First-principles data

1. VAlC$_2$ (#156): rev-vdW-DF2 (remark: doubtful: it includes the strain energy of another functional's geometry) E$_{form}$ 0.08 eV atom⁻¹
2. Sn$_2$CuAu (#164): PBE (remark: doubtful: it includes the strain energy of another functional's geometry) E$_{form}$ -0.06 eV atom⁻¹
3. α′-gallium(III) sulfide (#9): PBEsol (remark: doubtful: it includes the strain energy of another functional's geometry) E$_{form}$ -0.67 eV atom⁻¹; vs experimental value: formation enthalpy -122.8 kcal/mol (298 K)
4. ordered TaMoAs$_{0.5}$P$_{1.5}$ (#8): PBEsol E$_{form}$ -0.76 eV atom⁻¹
5. Ga$_2$BeO$_4$ (#11): PBE E$_{form}$ -2.05 eV atom⁻¹
6. vulcanite (CuTe) (Pmmn): PET-MAD-S 1.6 (machine-learned potential) (remark: doubtful: it includes the strain energy of another functional's geometry) E$_{form}$ -0.07 eV atom⁻¹; vs experimental value: formation enthalpy -0.122 eV per atom (give or take 0.016, at 298 K, from the electromotive force of cells)
7. Nb$_2$NiS$_5$ (#63), nanosheet, 1-layer-thick film: PBE+D3(BJ) E$_{form}$ -0.91 eV atom⁻¹
8. W2Mo (Cmme): PET-MAD-S 1.6 (machine-learned potential) E$_{form}$ 0.00 eV atom⁻¹
9. titanium monoselenide (#194): PBEsol E$_{form}$ -1.21 eV atom⁻¹; vs experimental value: TiSe (phase not stated): formation enthalpy -222 kJ/mol (298.15 K, provisional value, uncertainty 42 kJ/mol, phase homogeneity range uncertain, calorimetry)
10. copper metasilicate (#8): PBEsol E$_{form}$ -1.68 eV atom⁻¹
11. MnBi2Te4 (R-3m): MACE-MPA-0 (machine-learned potential) (remark: doubtful: it includes the strain energy of another functional's geometry) E$_{form}$ -0.21 eV atom⁻¹
12. LiNa3O2 (Ibam): MACE-MPA-0 (machine-learned potential) E$_{form}$ -1.22 eV atom⁻¹
13. InLiRb$_2$Cl$_6$ (#225): PBEsol E$_{form}$ -1.68 eV atom⁻¹
14. CrV$_3$Te$_6$ (#148): revPBE (remark: doubtful: it includes the strain energy of another functional's geometry) E$_{form}$ -0.32 eV atom⁻¹
15. Bi2Sb4Te9 (C2/m): LDA (remark: doubtful: it includes the strain energy of another functional's geometry) E$_{form}$ -0.15 eV atom⁻¹
16. B2 YRh (Pm-3m): PET-MAD-S 1.6 (machine-learned potential) E$_{form}$ -0.91 eV atom⁻¹; vs experimental value: formation enthalpy -0.789 eV/atom (298 K, high temperature calorimetry)
17. ordered Hg$_{0.125}$Zn$_{0.875}$Te (#6): PBE E$_{form}$ -0.34 eV atom⁻¹
18. WNb (#65): MACE-MPA-0 (machine-learned potential) E$_{form}$ -0.05 eV atom⁻¹
19. Ga$_3$B$_3$AsSb$_5$ (#8): LDA E$_{form}$ 0.23 eV atom⁻¹
20. Ba3HfTi2O9 (P-3m1): r2SCAN (remark: doubtful: it includes the strain energy of another functional's geometry) E$_{form}$ -3.54 eV atom⁻¹
21. TiWCN (P3m1): r2SCAN E$_{form}$ -0.80 eV atom⁻¹
22. Ti2CrN3 (I4/mmm): PET-OMat-S (machine-learned potential) E$_{form}$ -1.34 eV atom⁻¹
23. Ta$_2$Hf$_2$ZrN$_5$ (#44): PET-MAD-S 1.6 (machine-learned potential) E$_{form}$ -1.56 eV atom⁻¹
24. Ca12Bi2PSb3O3 (Fmm2): PBEsol E$_{form}$ -1.65 eV atom⁻¹